{"formula": "HfCrRuAl", "sg": "F-43m", "xc": "r2SCAN meta-GGA", "G_Hill [GPa]": 106.2, "Hill-averaged Young's modulus [GPa]": 263.4, "C11 [GPa]": 283.9, "C12 [GPa]": 111.2, "C44 [GPa]": 122.0, "largest local magnetic moment (spin contribution) [μ_B]": 3.204}
{"formula": "tetragonal yttrium niobate", "xc": "r2SCAN meta-GGA", "volume per atom [Å³ per atom]": 12.4, "experiment": "YNbO4 (C2/c): volume 12.22 Å³/atom (diffraction)"}
{"formula": "tetragonal TaRuCo2(100)", "sg": "I4/mmm, tetragonal", "case": "7.4 Å film", "xc": "HSE06 hybrid DFT", "theoretical energy band gap [eV]": 0.00}
{"formula": "cubic Cu3NiTe4", "sg": "P-43m, cubic", "case": "antimony incorporated on the tellurium sublattice (SbTe), 1 in 16", "xc": "PET-MAD-S 1.6 (machine-learned potential)", "ΔE_sub [eV]": 0.68}